Task: estimate the B3PW91 result for GeAsS3 (C2/m).
Answer: calculated band gap 2.6 eV

Q: What does LDA give for Ti2Br5Cl (Amm2) (remark: doubtful: the gap is so narrow that the bands may be crossed or inverted)?
A: The calculated band gap is 0.1 eV.

Q: What does MVS give for monoclinic Al4Ga8AsPSb10 (Cm)?
A: The calculated band gap is 0.5 eV.

Task: estimate the HSE06 result for monoclinic AuPtBa4 (C2/m).
Answer: calculated band gap 0.0 eV

Q: What does PBEsol give for tetragonal Ag3PS4 (I-42m) (-2% (001) biaxial strain)?
A: The calculated band gap is 1.0 eV.
Experiment gives unstrained Ag3PS4 (Pmn21) an optical gap of 2.43 eV (at room temperature, by diffuse reflectance).

Q: What does rev-vdW-DF2 give for monoclinic NbNO2F6 (C2/m)?
A: The calculated band gap is 3.5 eV.

Q: What does v2-sregTM give for monoclinic Sc2Sb2Se3Te3 (Pm) (pressurized to 1 GPa)?
A: The calculated band gap is 0.4 eV.

Task: estimate the WC result for orthorhombic Bi2PdCs2 (Cmcm).
Answer: calculated band gap 0.5 eV

Q: What does HSE06 give for tetragonal Ge2Sn3ZnO6 (P4mm) (pressurized to 2 GPa)?
A: The calculated band gap is 1.0 eV.

Q: What does HSE06 give for Sn2TiO4 (P42/mbc) (+4.5% biaxial strain in the (001) plane, other dimensions held)?
A: The calculated band gap is 2.2 eV.
Experimentally, unstrained Sn2TiO4 (P42/mbc) has a band gap of 1.5 eV (powder, surface photovoltage spectroscopy).

Task: estimate the HSEsol result for cubic GeSe2 (Pa-3).
Answer: calculated band gap 0.0 eV
Measurements on GeSe2 (P21/c) find a band gap of 2.74 eV (at an unstated temperature).

Task: estimate the LDA result for cubic NiCsF3 (Pm-3m) (remark: not the ground state).
Answer: calculated band gap 0.0 eV